DFT results

## titanium arsenide (TiAs) (P6_3/mmc, no. 194)
LDA results
volume per atom: 16.4 Å³/atom

## Hf3Pb (Cmcm, no. 63)
PBEsol results
volume per atom: 21.5 Å³/atom

## KAlF2Cl2 (P4/mmm, no. 123)
r²SCAN results
volume per atom: 18.2 Å³/atom

## tantalum diboride (TaB2) (R-3m, no. 166)
HSE06 results
volume per atom: 10.4 Å³/atom
experiment: TaB2 (P6/mmm): volume 8.90 Å³/atom (diffraction)

## MoSi2-type Au2Al, biaxial ε_∥ = -0.5%, (001) plane
r²SCAN results
volume per atom: 16.3 Å³/atom

## ilmenite zinc metastannate, biaxial ε_∥ = +1.5%, (0001) plane
SevenNet-l3i5 (machine-learned potential) results
volume per atom: 12.1 Å³/atom

## Mg3HgS2Se2 (Pmm2, no. 25)
r2SCAN+D4 results
volume per atom: 24.9 Å³/atom

## In4NPAs2 (P3m1, no. 156)
SevenNet-0 (machine-learned potential) results
volume per atom: 25.0 Å³/atom

## TiMoS4 (R3m, no. 160)
rVV10 results
volume per atom: 18.9 Å³/atom

## Zn5InTe (P4/mmm, no. 123)
PBEsol results
volume per atom: 19.0 Å³/atom

## MgZnSe2 (I-42d, no. 122)
PBEsol results
volume per atom: 24.2 Å³/atom

## PtAg (P-6m2, no. 187)
EAM (force field) results
volume per atom: 15.5 Å³/atom

## Ti2N2O (Cmc21)
HSE06 results
volume per atom: 16.2 Å³/atom

## HfCuSi2 (P4/nmm, no. 129), biaxial ε_∥ = +1.2%, (001) plane
PBEsol results
volume per atom: 15.0 Å³/atom

## SnO2 (C2/m)
PET-OMAD-S (machine-learned potential) results
volume per atom: 14.2 Å³/atom
experiment: SnO2 (P42/mnm): volume 11.91 Å³/atom (diffraction)

## InAl2NAs2 (P3m1, no. 156), biaxial ε_∥ = -3%, (0001) plane
PET-OMAD-S (machine-learned potential) results
volume per atom: 19.3 Å³/atom

## Sr2MgZn (P4mm, no. 99)
rVV10 results
remark: doubtful: it relaxed to a cell whose proportions differ from the given one's by over 8%
volume per atom: 33.6 Å³/atom

## barium orthogermanate (Ba2GeO4) (I4/mmm, no. 139)
LDA results
volume per atom: 14.3 Å³/atom

## Ga2Sb2S3Te3 (R-3m)
rVV10 results
volume per atom: 25.9 Å³/atom

## B3N2As (P3m1, no. 156)
GFN1-xTB (tight binding) results
volume per atom: 8.4 Å³/atom

## ZrCu2Ni2Ga (Imm2, no. 44), biaxial ε_∥ = +1%, (001) plane
HSE12 results
volume per atom: 13.4 Å³/atom

## MgRu2B2 (P4/mbm)
MACE-MPA-0 (machine-learned potential) results
volume per atom: 10.3 Å³/atom

## Hf3ScTi4P4 (I4mm, no. 107)
r2SCAN+SOC results
volume per atom: 16.1 Å³/atom

## Be3ZnTe4 (P-43m, no. 215)
r²SCAN results
volume per atom: 24.1 Å³/atom